First-principles data

formula, space group, case, theory, remark, result, experiment
K3AuSe2, R-3c, -, hybrid DFT (HSE06), -, lattice constant a 8.986 Å; lattice constant c 18.31 Å, "a = 8.903, c = 18.09 Å (diffraction)"
RbYIn2I6, "R3, no. 146", -, DFT-PBEsol, -, hole mass (harmonic mean over directions) 0.646 m_e; shear modulus (Hill average) 2.05 GPa; Young's modulus (Hill average) 5.82 GPa; elastic constant C11 16.27 GPa; elastic constant C12 14.12 GPa; elastic constant C13 9.65 GPa, -
PdNi4, "I4/mmm, no. 139", "(100) face, 8.9 Å thick layer", hybrid DFT (HSE06), "doubtful: the cells may be in different spin or electronic states, so their differences needn't come from the stated change", density of states within about 0.2 eV of the Fermi level 0.274 states/eV per atom; spin polarisation near the Fermi level -15.89 %; largest spin moment on one atom 1.247 μB, -
h-TiAl2, -, "Ag(Ti) defect, with 12.5% silver", r²SCAN+D3(BJ)-ATM, -, density of states within about 0.4 eV of the Fermi level 0.427 states/eV per atom, -
La2Pt4GeSi3, P-4m2, "neutral La-on-Pt antisite (site 1 of 3), 30-atom cell", hybrid DFT (HSE06), -, density of states within about 0.4 eV of the Fermi level 0.352 states/eV per atom, -
U2RuC2, "I4/mmm, no. 139", "(001) face, 18.5 Å thick layer", DFT (LDA), doubtful, work function 3.48 eV, -
CsAuC2, P4/mmm, "(110) surface, 6.7 Å film", HSEsol, doubtful: it includes the strain energy of another functional's geometry, surface energy 0.12 J/m², -
Hf2Ti3Rh, R-3m, "neutral Hf vacancy, 24-atom cell", r²SCAN+SOC, -, density of states within about 0.4 eV of the Fermi level 1.236 states/eV per atom, -